DFT results

Ba4SbTe2Cl (space group I4/mmm)
functional: vdW-DF-cx
elastic constant C33: 70.89 GPa
elastic constant C44: 10.78 GPa
Poisson's ratio (Hill average): 0.262
longitudinal speed of sound in a polycrystal: 3.393 km/s
transverse speed of sound in a polycrystal: 1.928 km/s
elastic Debye temperature: 185.3 K

Sn4S2Se5Te (space group P3m1)
functional: r2SCAN+D3(BJ)
formation energy: -0.41 eV per atom

Zr7HfSi8 (space group Cm)
functional: GGA-PBEsol
volume: 17.2 Å³ per atom

Nb2AlC MAX phase (space group P63/mmc), +2.4% uniaxial strain along [11-20]
functional: PET-MAD-S 1.6 (machine-learned potential)
volume: 14.7 Å³ per atom

AlAgBa2 (space group R3m)
functional: MACE-MPA-0 (machine-learned potential)
formation energy: -0.20 eV per atom

CrSrS2 (space group P4/nmm)
functional: LDA
calculated band gap: 0.00 eV

ScSbGa2O6 (space group R3), in the ScSbIn2O6 lattice
functional: GGA-PBEsol
remark: doubtful
hole mass (harmonic mean over directions): 5.821 m_e

PtLuCd2 (space group Cmcm), in the Cd2LaPt lattice
functional: r²SCAN
density of states within about 0.2 eV of the Fermi level: 0.451 states/eV per atom

SnTi2Se6 (space group P-31m), in the Hf2SnSe6 lattice
functional: r2SCAN+D3(BJ)
density of states within about 0.2 eV of the Fermi level: 0.221 states/eV per atom
shear modulus (Hill average): 11.57 GPa
Young's modulus (Hill average): 28.53 GPa
elastic constant C11: 73.40 GPa
elastic constant C12: 27.42 GPa
elastic constant C13: 5.50 GPa

TlSr3 (space group P4/mmm)
functional: PET-OMat-S (machine-learned potential)
lowest optical phonon at the zone centre (negative if imaginary): 43.96 cm⁻¹

SnAg2BaSSe3 (space group Cm)
functional: LDA
remark: doubtful: it includes the strain energy of another functional's geometry
formation energy: -0.69 eV per atom

Ga2La (space group P6/mmm)
functional: HSE
remark: without LO-TO splitting
highest zone-center phonon frequency: 249 cm⁻¹

Mn6CN2 (space group P-31m)
functional: PET-OMat-S (machine-learned potential)
volume: 9.8 Å³ per atom

AuCu3-type Al3Pu
functional: HSEsol
net magnetic moment: 0.00 μB per atom

AlAg2MgBa (space group I-4m2), +1% [110] uniaxial strain, lateral dimensions fixed
functional: vdW-DF-cx
calculated band gap: 0.00 eV

GaCd2AgSe4 (space group Cm), biaxially strained by +1% in the (010) plane
functional: r2SCAN+D3(BJ)
remark: doubtful: the gap is so narrow that the bands may be crossed or inverted
calculated smallest direct gap: 0.058 eV
measured: unstrained GaCd2AgSe4 (Pmn21): band gap 1.7 eV (293 K, optical absorption edge)